DFT results

Al2AsP (P-4m2) by PBE0 → calculated lowest direct band-gap energy E_dir 2.881 eV
KAuS (Cmcm), -1.6% uniaxial strain along [001] by PBEsol → calculated lowest direct band-gap energy E_dir 2.119 eV
CdTe by GW (G0W0 from PBE) → calculated lowest direct band-gap energy E_dir 1.433 eV [measured: band gap 1.56 eV (bulk)]
beta-Si3N4 (P63/m), started as P63/m by PBE → calculated lowest direct band-gap energy E_dir 4.490 eV [measured: Si3N4 (Fd-3m): band gap 4.85 eV (powder, soft X-ray emission and absorption)]
trigonal Cd2SeTe (#156) by HSE06 → calculated lowest direct band-gap energy E_dir 1.037 eV
rhombohedral BePdF6 (#148), biaxial ε∥ = -1.2%, (0001) plane by revPBE → calculated lowest direct band-gap energy E_dir 1.602 eV
rock-salt CsCl (Fm-3m), -2% uniaxial strain along [110] by HSE06 → calculated lowest direct band-gap energy E_dir 6.332 eV [measured: unstrained CsCl (Pm-3m): band gap 8.1 eV]
orthorhombic ZrTiO4 (#65), biaxial ε∥ = +1.6%, (100) plane by PBE → calculated lowest direct band-gap energy E_dir 2.124 eV [measured: unstrained ZrTiO4 (alloy, Pbcn): band gap 3.65 eV (diffuse reflectance at room temperature)]
cubic perovskite PbSnO3 (#221) by B3PW91 → calculated lowest direct band-gap energy E_dir 4.046 eV [measured: PbSnO3 (Fd-3m): band gap 2.8 eV (powder, UV-vis diffuse reflectance)]
orthorhombic MgPb2S3 (#31) by PBEsol → calculated lowest direct band-gap energy E_dir 0.896 eV
Li2TaNbO6 (C2), -1% uniaxial strain along [010] by PBE0@PBE → calculated lowest direct band-gap energy E_dir 6.507 eV
K3Sb (P63/mmc) by PBE0@PBE → calculated lowest direct band-gap energy E_dir 1.649 eV [measured: band gap 1.1 eV (hexagonal, n-type photocathode)]